First-principles data

PET-OMat-S (machine-learned potential) predicts that orthorhombic Ba2CuCrF8 (space group Fmmm) (remark: without LO-TO splitting) has a top zone-centre optical mode of 461 cm⁻¹.
PBE predicts that tetragonal LiMnNbO4 (space group P4322) has an a-axis length of 6.154 Å, a c lattice constant of 8.695 Å, a volumetric mass density of 4.413 g/cc and an average nearest-neighbour interatomic distance of 1.942 Å. Experiment gives it a = 6.186, c = 8.531 Å (powder, X-ray diffraction).
vdW-DF gives rhombohedral MgSO (space group R3m) (biaxial ε_∥ = -0.8%, (0001) plane) an E_strain of 0.807 meV/atom and a ⟨σ_∥⟩ (tension positive) of -1.026 GPa.
PBE gives ceria (CeO2) (space group Fm-3m) (uniaxial strain ∥ [110]: -1%) (remark: without LO-TO splitting) a top zone-centre optical mode of 422 cm⁻¹. Experiment gives unstrained CeO2 (cubic fluorite, Fm-3m) a highest zone-centre phonon of 462 cm⁻¹ (powder, Raman spectroscopy).
PW91 gives tetragonal CoNi2Si6 (space group I4/mmm) a near-Fermi-level density of states (DOS, window half-width ≈ 0.2 eV) of 0.164 states/eV per atom.
SevenNet-l3i5 (machine-learned potential) predicts that tetragonal GaSi2VO8 (space group I-4m2) has a bulk modulus of 218 GPa.
PBE gives orthorhombic CuBiTeSe (space group Pmc21) (biaxial ε_∥ = +3%, (100) plane) a maximum distance from Bi to its first-shell neighbors of 3.333 Å and an out-of-plane strain ε_⊥ for the (100) orientation of -1.622 %.
PBEsol gives rhombohedral Zn2SSe (space group R3m) (uniaxial strain ∥ [0001]: +2.4%) a mean atomic volume of 21.0 Å³/atom.
MACE-MPA-0 (machine-learned potential) predicts that Cu2GaScO4 (space group P-3m1) has a bulk modulus of 131 GPa.
PBE predicts that B1 HgTe (initial structure: rock salt) has a near-Fermi-level density of states (DOS, window half-width ≈ 0.2 eV) of 0.620 states/eV per atom, an avg. Fermi velocity v_F of 7.466 10⁵ m/s, a relative energy E_rel (reference: P3221 structure) of 91.40 meV/atom, a Voigt–Reuss–Hill shear modulus of 17.42 GPa, a Hill-averaged Young's modulus of 46.46 GPa and a polycrystalline Poisson's ratio ν (Hill average) of 0.334. As measured, HgTe (F-43m) has a shear modulus of 14.7 GPa, a Young's modulus of 39.4 GPa (290 K, Hill average from single-crystal stiffnesses) and a Poisson's ratio of 0.344 (isotropic average of measured elastic constants).
PET-OMAD-S (machine-learned potential) predicts that orthorhombic ZrTaTi2Si4 (space group Pmmm) has a wavenumber of the lowest-lying optical phonon at the Brillouin zone centre (negative if imaginary) of -60.44 cm⁻¹.
optB88-vdW predicts that InBi (space group F-43m) (-1.6% biaxial strain in the (110) plane) has a mean atomic volume of 40.1 Å³/atom. As measured, unstrained InBi (P4/nmm) has a volume of 29.88 Å³/atom (diffraction).
PBE predicts that NiPd (space group R-3m) has a near-Fermi-level density of states (DOS, window half-width ≈ 0.2 eV) of 1.611 states/eV per atom, an avg. Fermi velocity v_F of 2.829 10⁵ m/s, an electron spin polarization in an energy window around E_F of -78.03 % and a largest local spin magnetic moment μ_spin of 0.852 μB.
PBEsol predicts that monoclinic Ta2NbWO8 (space group C2/m) (atomic ordering with C2/m symmetry) has a near-Fermi-level density of states (DOS, window half-width ≈ 0.4 eV) of 0.453 states/eV per atom.
PBE predicts that tetragonal CuMnAs (space group P4/nmm) has an a-axis length of 3.680 Å, a c lattice constant of 6.439 Å, a volumetric mass density of 7.366 g/cc and an average nearest-neighbour interatomic distance of 2.463 Å. Experiment gives CuMnAs (P4/nmm) a = 3.82, c = 6.318 Å (film, X-ray diffraction).
RPBE predicts that orthorhombic MnVP2 (space group Pmn21) (-3% [100] uniaxial strain, lateral dimensions fixed) has a near-Fermi-level density of states (DOS, window half-width ≈ 0.2 eV) of 0.760 states/eV per atom.
PBEsol predicts that Mg2GeZnO4 (space group P4mm) (on the lattice of Mg2CdZnO4) has a wavenumber of the lowest-lying optical phonon at the Brillouin zone centre (negative if imaginary) of -220.7 cm⁻¹.
SCAN gives rhombohedral Ni4Sb3S5 (space group R3) (remark: doubtful: it includes the strain energy of another functional's geometry) a formation energy per atom of -0.31 eV/atom.
LAK predicts that trigonal PdAuSn2 (space group P-3m1) (uniaxial strain ∥ [0001]: +2%) has a near-Fermi-level density of states (DOS, window half-width ≈ 0.2 eV) of 0.341 states/eV per atom, an avg. Fermi velocity v_F of 9.880 10⁵ m/s, an E_strain of 2.919 meV/atom and an applied uniaxial stress (σ > 0 for tension) of 1.746 GPa.
LDA predicts that InGaSeTe (space group R3m) has a c13 of 13.20 GPa, a c33 of 32.23 GPa and a c44 of 10.42 GPa.
non-SCC DFTB (tight binding) gives high quartz (SiO2) (biaxial ε_∥ = +1.2%, (10-10) plane) an E_strain of 2.527 meV/atom and a ⟨σ_∥⟩ (tension positive) of 2.585 GPa.
PBE predicts that LiPSe2 (space group Cc) has a mean distance between the phosphorus site and the 3 closest atoms of 2.327 Å.
LAK gives Nb5Ge3 (space group I4/mcm) (-4.5% biaxial strain in the (110) plane) a computed band gap E_g of 0.00 eV. When unstrained Nb5Ge3 (I4/mcm) is measured, the band gap is 0 eV (a metal, no gap).
PBE+D3 gives tetragonal BaAl4 (space group I4/mmm) (biaxial ε_∥ = +4.5%, (001) plane) a computed band gap E_g of 0.00 eV.
r²SCAN gives rhombohedral LuCuO2 (space group R-3m) (at a pressure of 1.5 GPa) an a-axis length of 3.419 Å, a c lattice constant of 17.12 Å, a volumetric mass density of 7.778 g/cc, an average nearest-neighbour interatomic distance of 1.921 Å and a mean distance between the lutetium site and the 6 closest atoms of 2.229 Å.
PBEsol predicts that orthorhombic TiNbAl6 (space group Cmmm) has a mean atomic volume of 15.6 Å³/atom.
PET-OMat-S (machine-learned potential) gives tetragonal SnSi3 (space group P-4m2) a bulk modulus of 69 GPa.
PBEsol gives an ultrathin sheet of ZrS2 (+4.8% in-plane uniaxial strain perpendicular to the shortest lattice vector, other dimensions fixed) an E_strain of 19.77 meV/atom and a uniaxial stress as force per unit width (positive for tension) of 3.385 N/m.
AM05 predicts that monoclinic CoNi3Ge2Si2 (space group Pm) (+4.5% shear deformation between [001] and [010]) has a near-Fermi-level density of states (DOS, window half-width ≈ 0.2 eV) of 0.292 states/eV per atom.
PET-OMat-S (machine-learned potential) predicts that TiV2WN4 (space group Pmm2) (-0.8% biaxial strain in the (001) plane) has an E_strain of 2.929 meV/atom and a ⟨σ_∥⟩ (tension positive) of -6.390 GPa.
PBEsol gives tetragonal FeCoNi (space group I4mm) a formation energy per atom of 0.01 eV/atom.
PBEsol predicts that trigonal BaTiS3 (space group P3m1) has a m_e* of 0.79 mₑ.